First-principles data

[MS2] AlGa3P4 (space group Cm), biaxial ε∥ = +3%, (001) plane: harmonic mean of the directional hole effective masses = 0.283 m0
[PBE] Al8As5Sb3 (space group Cm): harmonic mean of the directional hole effective masses = 0.205 m0
[r2SCAN+rVV10] TaScSn2O6 (space group Pmm2): harmonic mean of the directional hole effective masses = 0.494 m0
[r2SCAN] ZnTe (space group P3m1): harmonic mean of the directional hole effective masses = 0.237 m0; vs experiment: ZnTe (F-43m): hole mass = 0.65 m_e (298 K)
[PBEsol] Mg2Ca2OF6 (space group Pmmn) (remark: doubtful): harmonic mean of the directional hole effective masses = 8.236 m0
[PBE+D3(BJ)] Pb3ZnO4 (space group P4mm): harmonic mean of the directional hole effective masses = 1.937 m0
[SCAN] HfSiO4 (space group Cmmm): harmonic mean of the directional hole effective masses = 1.686 m0
[PBEsol] SiO2 (space group I41/amd) (remark: doubtful): harmonic mean of the directional hole effective masses = 2.463 m0
[PBE] W2Pb6O10Br3Cl (space group Amm2), +1% strain applied along the [001] axis: harmonic mean of the directional hole effective masses = 0.960 m0, energy relative to the unstrained structure = 0.091 meV per atom, uniaxial stress (+ tensile, − compressive) = 0.267 GPa
[r2SCAN] Zr2TiHfO8 (space group I-42m), +1.5% strain applied along the [001] axis: harmonic mean of the directional hole effective masses = 1.673 m0, energy relative to the unstrained structure = 2.015 meV per atom, uniaxial stress (+ tensile, − compressive) = 4.184 GPa
[PBEsol] Zn2GeSiN4 (space group Pc), -1% strain applied along the [001] axis: harmonic mean of the directional hole effective masses = 0.699 m0, energy relative to the unstrained structure = 1.025 meV per atom, uniaxial stress (+ tensile, − compressive) = -2.883 GPa
[LDA] hexagonal ZnS, +3% strain applied along the [1-100] axis: harmonic mean of the directional hole effective masses = 0.464 m0, energy relative to the unstrained structure = 4.804 meV per atom, uniaxial stress (+ tensile, − compressive) = 2.807 GPa; vs experiment: unstrained ZnS (P63mc): hole mass = 1.4 m_e (along c, top)
[PBEsol] SnSi4Ge5 (space group Cm), +0.8% strain applied along the [001] axis (remark: doubtful: the gap is so narrow that the bands may be inverted): harmonic mean of the directional hole effective masses = 0.111 m0
[LDA] SrPbZr2O6 (space group Pmm2) (remark: doubtful): harmonic mean of the directional hole effective masses = 1.874 m0
[PBE] TiZrCa2O6 (space group P4mm) (remark: doubtful): harmonic mean of the directional hole effective masses = 1.532 m0
[rSCAN] In5AlN6 (space group R3): harmonic mean of the directional hole effective masses = 0.267 m0
[PBEsol] InCl3, free-standing 2D crystal (remark: doubtful): harmonic mean of the directional hole effective masses = 1.429 m0
[revTPSS] Cd4Te3Se (space group P-43m), lattice parameters set to Hg4Te3Se values: harmonic mean of the directional hole effective masses = 0.169 m0
[PBE] LiCaSb (space group P4/nmm): harmonic mean of the directional hole effective masses = 0.274 m0
[revPBE] ZrLaNO2 (space group Pmma), at a pressure of 2.5 GPa (remark: doubtful): harmonic mean of the directional hole effective masses = 0.618 m0
[PBE] Mo3WTe8 (space group Imm2), biaxial ε∥ = -1%, (010) plane: harmonic mean of the directional hole effective masses = 0.655 m0
[r2SCAN] Pb2ZrSnO6 (space group P4mm), on the lattice of Pb2ZrTiO6: harmonic mean of the directional hole effective masses = 0.609 m0
[LDA] Ti3Ag2La2O10 (space group I4/mmm) (remark: doubtful): harmonic mean of the directional hole effective masses = 1.852 m0
[PBEsol] GeSb2Te4, free-standing 2D crystal, in-plane strain: +1.5%, biaxial (remark: doubtful: the gap is so narrow that the bands may be inverted): harmonic mean of the directional hole effective masses = 0.266 m0
[WC] Ge3SSeTe (space group P3m1): harmonic mean of the directional hole effective masses = 0.134 m0
[PBEsol] GaInBN3 (space group Cm): harmonic mean of the directional hole effective masses = 0.381 m0
[PBEsol] Ta2LiKO6 (space group R32): harmonic mean of the directional hole effective masses = 2.163 m0
[r2SCAN] AlIn3N4 (space group Pm), biaxial ε∥ = -1.5%, (100) plane: harmonic mean of the directional hole effective masses = 0.278 m0, energy relative to the unstrained structure = 6.413 meV per atom, average of the two in-plane principal stresses (tension taken as positive) = -4.722 GPa
[WC] PbSbS2Br (space group C2/m) (remark: doubtful): harmonic mean of the directional hole effective masses = 0.779 m0
[PBEsol] VTa3O10 (space group Pm), at a pressure of 8 GPa: harmonic mean of the directional hole effective masses = 1.895 m0
[r2SCAN] NiWO4 (space group P2/c), -1.5% biaxial strain in the (001) plane (remark: doubtful): harmonic mean of the directional hole effective masses = 1.575 m0